{"formula": "Hf3CN2", "sg": "P-3m1", "case": "substitutional S impurity at the N site (SN), 1/8 substitution", "xc": "r2SCAN meta-GGA", "a-axis length [angstrom]": 3.264, "c-axis lattice parameter [angstrom]": 7.988, "average of the 6 shortest interatomic distances from the doping site [angstrom]": 2.470, "relative change in volume per atom [%]": 3.909}
{"formula": "AlScN2", "sg": "Cm", "case": "substitutional Mg impurity at the Sc site (MgSc) (site 3 of 3), 1/6 substitution", "xc": "r2SCAN meta-GGA", "a-axis length [angstrom]": 17.49, "b [angstrom]": 3.299, "c-axis lattice parameter [angstrom]": 5.065, "average of the 4 shortest interatomic distances from the doping site [angstrom]": 2.083, "relative change in volume per atom [%]": -0.623}
{"formula": "α-cristobalite SiO2", "sg": "P41212", "xc": "DFT-LDA", "a-axis length [angstrom]": 4.929, "c-axis lattice parameter [angstrom]": 6.838, "mass per unit volume [g/cc]": 2.402, "avg. NN distance rNN [angstrom]": 1.610, "shortest interatomic distance d_min [angstrom]": 1.610, "experimental value": "a = 4.969, c = 6.925 Å (α-cristobalite), density = 2.3 g/cm³ (low cristobalite, 296 K)"}
{"formula": "PtSn4", "sg": "Ccce", "xc": "r2SCAN meta-GGA", "a-axis length [angstrom]": 6.463, "b [angstrom]": 11.47, "c-axis lattice parameter [angstrom]": 6.462, "mass per unit volume [g/cc]": 9.290, "avg. NN distance rNN [angstrom]": 2.803, "shortest interatomic distance d_min [angstrom]": 2.803, "experimental value": "a = 6.421, b = 11.359, c = 6.377 Å (orthorhombic PtSn4 type, single crystal, 300 K, Ccca setting, single-crystal X-ray diffraction, on the paper's own axes)"}
{"formula": "Hf2CaO5", "sg": "Cmcm", "case": "substitutional H impurity at the O site (HO) (next to 2 Ca and 2 Hf), 1/20 substitution", "xc": "DFT-LDA", "a-axis length [angstrom]": 3.885, "b [angstrom]": 10.62, "c-axis lattice parameter [angstrom]": 10.83, "average of the 4 shortest interatomic distances from the doping site [angstrom]": 2.290, "relative change in volume per atom [%]": 0.336}
{"formula": "SiGe3O8", "sg": "C2", "xc": "r2SCAN meta-GGA", "a-axis length [angstrom]": 7.047, "b [angstrom]": 7.040, "c-axis lattice parameter [angstrom]": 7.026}
{"formula": "4H-CdI2", "xc": "PBE+D3(BJ)", "a-axis length [angstrom]": 4.241, "c-axis lattice parameter [angstrom]": 13.64, "mass per unit volume [g/cc]": 5.726, "avg. NN distance rNN [angstrom]": 2.997, "average spacing between adjacent layers [angstrom]": 6.820, "experimental value": "a = 4.25, c = 13.7 Å (C27), density = 5.67 g/cm³"}
{"formula": "hexagonal close-packed Al", "xc": "DFT (PBE)", "a-axis length [angstrom]": 2.831, "c-axis lattice parameter [angstrom]": 4.792, "mass per unit volume [g/cc]": 2.694, "avg. NN distance rNN [angstrom]": 2.831, "shortest interatomic distance d_min [angstrom]": 2.831, "experimental value": "Al (fcc, Fm-3m): density = 2.7 g/cm³"}
{"formula": "NbTaO5", "sg": "Pm", "case": "substitutional N impurity at the O site (NO) (site 5 of 5), 1/20 substitution", "xc": "DFT (PBE)", "a-axis length [angstrom]": 3.860, "b [angstrom]": 3.889, "c-axis lattice parameter [angstrom]": 6.883, "average of the 2 shortest interatomic distances from the doping site [angstrom]": 1.948, "relative change in volume per atom [%]": 0.586}
{"formula": "SnCSi6", "sg": "R3m", "xc": "DFT (PBE)", "a-axis length [angstrom]": 7.530, "c-axis lattice parameter [angstrom]": 9.344, "mass per unit volume [g/cc]": 3.249, "avg. NN distance rNN [angstrom]": 2.180, "shortest interatomic distance d_min [angstrom]": 2.027}
{"formula": "Zn5Mg3O8", "sg": "P3m1", "xc": "DFT (PBEsol)", "a-axis length [angstrom]": 3.257, "c-axis lattice parameter [angstrom]": 20.66}
{"formula": "Pd2MoTiSi4", "sg": "P4/mmm", "case": "substitutional Cd impurity at the Pd site (CdPd) (next to 2 Pd, 8 Si and 4 Ti), 1/8 substitution", "xc": "DFT (PBEsol)", "a-axis length [angstrom]": 4.124, "c-axis lattice parameter [angstrom]": 6.590, "average of the 14 shortest interatomic distances from the doping site [angstrom]": 2.883, "relative change in volume per atom [%]": 1.554}
{"formula": "zinc-blende BeSe", "sg": "F-43m", "case": "S substituting for Se, 1 in 27", "xc": "DFT (PBEsol)", "a-axis length [angstrom]": 5.124, "average of the 4 shortest interatomic distances from the doping site [angstrom]": 2.134, "relative change in volume per atom [%]": -0.632}
{"formula": "MnCoIn2", "sg": "P4/mmm", "xc": "DFT (PBE)", "a-axis length [angstrom]": 4.483, "c-axis lattice parameter [angstrom]": 3.300, "mass per unit volume [g/cc]": 8.599, "avg. NN distance rNN [angstrom]": 2.783, "mean separation ⟨d⟩ between indium and its 8 closest neighbors [angstrom]": 2.783}
{"formula": "VGe3", "sg": "Pm-3n", "xc": "DFT (PBEsol)", "a-axis length [angstrom]": 5.015}
{"formula": "Na3ScCl6", "sg": "P21/c", "case": "Zr substituting for Sc, 1 in 4", "xc": "DFT (PBE)", "a-axis length [angstrom]": 6.808, "b [angstrom]": 7.218, "c-axis lattice parameter [angstrom]": 12.14, "average of the 6 shortest interatomic distances from the doping site [angstrom]": 2.559, "relative change in volume per atom [%]": 0.725}
{"formula": "PbZnS2", "sg": "Cm", "xc": "DFT (PBEsol)", "a-axis length [angstrom]": 12.89, "b [angstrom]": 3.748, "c-axis lattice parameter [angstrom]": 4.022, "mass per unit volume [g/cc]": 5.768, "avg. NN distance rNN [angstrom]": 2.408, "angle β between the conventional lattice vectors a and c [°]": 93.85}
{"formula": "Mg2PbBr6", "sg": "Cm", "xc": "PBE+D3(BJ)", "a-axis length [angstrom]": 6.850, "b [angstrom]": 3.957, "c-axis lattice parameter [angstrom]": 19.39, "mass per unit volume [g/cc]": 4.678, "avg. NN distance rNN [angstrom]": 2.806, "mean separation ⟨d⟩ between bromine and its 3 closest neighbors [angstrom]": 2.807}
{"formula": "SnTi5N6", "sg": "C2/m", "xc": "DFT (PBE)", "a-axis length [angstrom]": 15.86, "b [angstrom]": 3.050, "c-axis lattice parameter [angstrom]": 5.395}
{"formula": "Mo2W2S7Se", "sg": "Cm", "xc": "PBE+D3(BJ)", "a-axis length [angstrom]": 25.01, "b [angstrom]": 3.167, "c-axis lattice parameter [angstrom]": 5.484}
{"formula": "CdMg2O3", "sg": "Immm", "case": "substitutional F impurity at the O site (FO) (site 1 of 2), x_F = 16.7%", "xc": "DFT (PBE)", "a-axis length [angstrom]": 2.988, "b [angstrom]": 5.143, "c-axis lattice parameter [angstrom]": 9.383, "average of the 6 shortest interatomic distances from the doping site [angstrom]": 2.389, "relative change in volume per atom [%]": 8.278}
{"formula": "tsumoite (BiTe)", "xc": "PBE+D3(BJ)", "a-axis length [angstrom]": 4.419, "c-axis lattice parameter [angstrom]": 23.90, "experimental value": "a = 6.47 Å (298 K)"}
{"formula": "Zr2N2S", "sg": "C2/m", "case": "substitutional As impurity at the S site (AsS), +2.4% biaxial strain in the (11-20) plane, 1/7 doping", "xc": "DFT (PBEsol)", "a-axis length [angstrom]": 6.375, "b [angstrom]": 3.525, "c-axis lattice parameter [angstrom]": 6.523, "average of the 18 shortest interatomic distances from the doping site [angstrom]": 3.211, "relative change in volume per atom [%]": 0.132}
{"formula": "SnGe2Te3", "sg": "Cm", "case": "substitutional In impurity at the Sn site (InSn), 1/4 substitution", "xc": "r2SCAN meta-GGA", "a-axis length [angstrom]": 7.838, "b [angstrom]": 4.241, "c-axis lattice parameter [angstrom]": 10.59, "average of the 6 shortest interatomic distances from the doping site [angstrom]": 3.165, "relative change in volume per atom [%]": -1.142}
{"formula": "Ga4InSb5", "sg": "Cm", "xc": "DFT (PBEsol)", "a-axis length [angstrom]": 14.53, "b [angstrom]": 4.373, "c-axis lattice parameter [angstrom]": 10.74}
{"formula": "MoWTa2Se8", "sg": "Pmm2", "xc": "PBE+D3(BJ)", "a-axis length [angstrom]": 3.352, "b [angstrom]": 12.63, "c-axis lattice parameter [angstrom]": 5.814}
{"formula": "LiGaS2", "sg": "R3m", "xc": "DFT (PBE)", "a-axis length [angstrom]": 3.824, "c-axis lattice parameter [angstrom]": 19.45}
{"formula": "CoMg4O5", "sg": "R-3m", "xc": "DFT (PBEsol)", "a-axis length [angstrom]": 2.964, "c-axis lattice parameter [angstrom]": 36.48}
{"formula": "Ga3InTe2Se2", "sg": "P3m1", "case": "substitutional Si impurity at the Ga site (SiGa) (next to 1 Ga and 3 Te), x_Si = 8.33%", "xc": "PBE+D3(BJ)", "a-axis length [angstrom]": 3.997, "c-axis lattice parameter [angstrom]": 16.29, "average of the 4 shortest interatomic distances from the doping site [angstrom]": 2.565, "relative change in volume per atom [%]": -0.481}
{"formula": "orthorhombic MgSiN2", "xc": "DFT (PBEsol)", "a-axis length [angstrom]": 5.278, "b [angstrom]": 6.473, "c-axis lattice parameter [angstrom]": 4.996, "mass per unit volume [g/cc]": 3.129, "avg. NN distance rNN [angstrom]": 1.827, "shortest interatomic distance d_min [angstrom]": 1.738, "experimental value": "a = 5.271, b = 6.469, c = 4.984 Å (10 K, time-of-flight neutron powder diffraction, on the paper's own axes), density = 3140 kg/m³ (ceramic, 300 K)"}
{"formula": "PtCuAl4", "sg": "I422", "xc": "DFT-LDA", "a-axis length [angstrom]": 6.044, "c-axis lattice parameter [angstrom]": 4.903, "mass per unit volume [g/cc]": 6.798, "avg. NN distance rNN [angstrom]": 2.544, "shortest interatomic distance d_min [angstrom]": 2.451}
{"formula": "TiCo2Al2", "sg": "I4mm", "xc": "DFT (PBEsol)", "a-axis length [angstrom]": 2.805, "c-axis lattice parameter [angstrom]": 15.81, "mass per unit volume [g/cc]": 5.863, "avg. NN distance rNN [angstrom]": 2.464, "shortest interatomic distance d_min [angstrom]": 2.446}